SCAN+rVV10 gives tetragonal RhPd8 [I4/mmm] ((001) in-plane biaxial strain of +2.25%, no out-of-plane cell relaxation) an average DOS within approximately ±0.2 eV of the Fermi level of 2.190 states/eV per atom. WC predicts that monoclinic LaY3Co2In2 [Cm] ((001) in-plane biaxial strain of +2%) has an average DOS within approximately ±0.2 eV of the Fermi level of 0.707 states/eV per atom. PBEsol gives hexagonal neptunium nitride [P63/mmc] an average DOS within approximately ±0.2 eV of the Fermi level of 1.756 states/eV per atom, a ⟨v_F⟩ of 1.457 10⁵ m/s, a spin polarization near E_F of 47.00 %, a G_Hill of 60.40 GPa, a Hill Young's modulus E_H of 160.7 GPa and a maximum site-projected spin moment of 2.551 Bohr magnetons. Measurements on NpN (Fm-3m) find an ordered moment of 1.4 μB (polycrystal, for Np). SOGGA predicts that orthorhombic ScSe3 [Cmcm] (-1.2% [010] uniaxial strain) has an average DOS within approximately ±0.2 eV of the Fermi level of 0.206 states/eV per atom. r2SCAN+rVV10 gives monoclinic Hf2CoAl4 [Cm] an average DOS within approximately ±0.2 eV of the Fermi level of 0.590 states/eV per atom. PBEsol predicts that trigonal Hf2VS2Se4 [P-3m1] (-1.6% [0001] uniaxial strain) has an average DOS within approximately ±0.2 eV of the Fermi level of 0.247 states/eV per atom, a spin polarization near E_F of 74.51 % and a maximum site-projected spin moment of 1.526 Bohr magnetons. r2SCAN gives monoclinic Sn2Si4GeC [Pm] (external pressure of 6 GPa) an average DOS within approximately ±0.2 eV of the Fermi level of 0.084 states/eV per atom. HSE06 predicts that tetragonal V5CoSi2 [P-4m2] has an average DOS within approximately ±0.2 eV of the Fermi level of 0.495 states/eV per atom, a G_Hill of 129.0 GPa, a Hill Young's modulus E_H of 325.7 GPa, a C11 of 388.1 GPa, a C12 of 158.9 GPa and a C13 of 118.6 GPa. rev-vdW-DF2 gives monoclinic WSn2S6 [C2/m] (-1% [010] uniaxial strain) an average DOS within approximately ±0.2 eV of the Fermi level of 0.544 states/eV per atom, a ΔE vs. the undeformed cell of 0.858 meV per atom and an applied uniaxial stress (σ > 0 for tension) of -1.009 GPa. r2SCAN predicts that tetragonal Ru2CoPt4Cu [P4/mmm] has an average DOS within approximately ±0.2 eV of the Fermi level of 0.896 states/eV per atom, a spin polarization near E_F of -17.55 % and a maximum site-projected spin moment of 2.267 Bohr magnetons. PBEsol predicts that tetragonal VPt4Ge3 [I4/mmm] has an average DOS within approximately ±0.2 eV of the Fermi level of 0.770 states/eV per atom, a spin polarization near E_F of 34.85 %, a maximum site-projected spin moment of 1.212 Bohr magnetons, an E_MAE (easy axis > 0) of -0.124 meV per atom, a MCA energy density (+ easy axis, − easy plane) of -1.300 MJ/m³ and a m_L (most magnetic element) of 0.124 Bohr magnetons. LDA predicts that orthorhombic Au3Ge [Imm2] has an average DOS within approximately ±0.2 eV of the Fermi level of 0.349 states/eV per atom, a ⟨v_F⟩ of 7.786 10⁵ m/s and a ΔE (vs. Pmmn phase) of 3.70 meV per atom.